With PET-OMat-S (machine-learned potential), we obtain for cobalt (Co) in Fd-3m an average volume per atom of 11.4 Å3/atom. Measurements on Co (Fm-3m) find a volume of 11.13 Å³/atom (diffraction).
Calculations on SnGe2O3 in I4/mmm with GGA-PBEsol yield a formation enthalpy of -0.85 eV per atom.
Calculations on Sc2Sb2S3Te3 in Cm with PBE+D3(BJ) yield a ⟨dNN⟩ (Sc site, 6-fold coordination) of 2.749 Å.
With GGA-PBEsol, we obtain for InGa2PAs2 in Imm2 (-1% biaxial strain in the (001) plane) a harmonic mean of the directional hole effective masses of 0.067 m_e, an elastic strain energy of 1.655 meV/atom and a ⟨σ∥⟩ (tension positive) of -1.080 GPa.
With PET-MAD-S 1.6+D3(BJ) (machine-learned potential), we obtain for W3MoS8 in P-6m2 (-2.25% biaxial strain in the (0001) plane) an elastic strain energy of 18.23 meV/atom and a ⟨σ∥⟩ (tension positive) of -7.322 GPa.
With GGA-PBE, we obtain for monoclinic tungsten trioxide in P2_1/c ((001) in-plane biaxial strain of +1.5%) a theoretical minimum direct band gap of 1.238 eV. In the lab, unstrained WO3 (P21/c) shows a smallest direct gap of 3.5 eV (direct optical gap, photoelectrochemical).
With PBE+D3(BJ), we obtain for MoTe4W in P2_1/m (+1.5% [010]/[001] shear strain) a density of states within about 0.4 eV of the Fermi energy of 0.334 states/eV per atom, an elastic strain energy of 0.724 meV/atom and a stress in shear of 0.632 GPa.
With GGA-PBE, we obtain for H2ScTa in Pmmm ((001) in-plane biaxial strain of -0.75%) a density of states within about 0.2 eV of the Fermi energy of 0.357 states/eV per atom and a mean Fermi speed of 3.587 10⁵ m/s.
With PET-OMat-S+D3(BJ) (machine-learned potential), we obtain for bismuth ruthenate (Bi2Ru2O7) in Fd-3m ((001) in-plane biaxial strain of -0.5%) an average volume per atom of 12.4 Å3/atom.
Calculations on C2N3Nb3Zr2 in R3m with GGA-PBEsol yield an average volume per atom of 11.3 Å3/atom.
With Stillinger-Weber (force field), we obtain for CdSe2Zn in P3m1 (uniaxial strain ε = -3% along [1-100]) an elastic strain energy of 6.373 meV/atom and a σ_uniaxial (tensile > 0) of -2.635 GPa.
Calculations on Hg5SeTe4 in R3m with MACE-MPA-0 (machine-learned potential) yield a lowest zone-center optical phonon frequency (negative if imaginary) of 18.31 cm^-1.
With PET-MAD-S 1.6 (machine-learned potential), we obtain for cubic barium zirconate (+2.4% axial strain along [111] at fixed cross-section) a lowest zone-center optical phonon frequency (negative if imaginary) of 79.76 cm^-1.
With revTPSS, we obtain for O2SnZn in P3m1 a theoretical band gap of 0.50 eV.
With HSE, we obtain for Ca2TiMnO6 in Fm-3m (on the lattice of Sr2TiMnO6) a theoretical band gap of 2.43 eV.
Calculations on AgCsF3 in I4/mcm ((001) in-plane biaxial strain of +0.8%) with r²SCAN yield an a of 6.385 Å, a unit cell dimension c of 8.666 Å, a crystallographic density Dx of 5.599 g/cc, an average nearest-neighbor distance of 2.317 Å, a minimum distance from Cs to its nearest neighbors of 3.133 Å and a distance from cesium to the furthest atom in its first coordination sphere of 3.192 Å. Measurements on unstrained AgCsF3 (I4/mcm) find a = 6.489, c = 8.52 Å (powder, X-ray diffraction).
Calculations on Mo2N2TaW in P2_1/m (+3% axial strain along [100] at fixed cross-section) with GGA-PBEsol yield a density of states within about 0.4 eV of the Fermi energy of 0.339 states/eV per atom and a σ_uniaxial (tensile > 0) of 15.22 GPa.
Calculations on β-Ge2Hg3K2S8 (uniaxial strain ε = +3% along [100]) with CHGNet 0.3.0 (machine-learned potential) yield an average volume per atom of 28.1 Å3/atom. In experiments on unstrained Ge2Hg3K2S8 (C2), the volume is 25.76 Å³/atom (293 K, diffraction).
Calculations on Mg2Pb3S4Se in Imm2 ((001) in-plane biaxial strain of +2%) with rev-vdW-DF2 yield an electron band mass of 0.24 m_e.
Calculations on AgCoGa in P3m1 (non-spin-polarized) with GGA-PBEsol yield a density of states within about 0.4 eV of the Fermi energy of 0.942 states/eV per atom and an energy relative to the ferromagnetically initialized state of 60.29 meV per Co atom.
With PBE+U, we obtain for LiPtFeF6 in P-31c an a of 5.209 Å and a unit cell dimension c of 9.463 Å.
Calculations on MoS3Se5W3 in P3m1 (under biaxial strain of -3.6% in the (0001) plane, other dimensions fixed) with PBE+D3(BJ) yield a theoretical minimum direct band gap of 1.091 eV.
With PET-OMat-S (machine-learned potential), we obtain for Li2GeMoO6 in R-3 (+3% shear strain between [11-20] and [1-100]) an elastic strain energy of 3.133 meV/atom and a stress in shear of 3.355 GPa.
With GGA-PBE, we obtain for FeGe3SSeTe2 in Pm (remark: not the ground state) a theoretical band gap of 0.00 eV.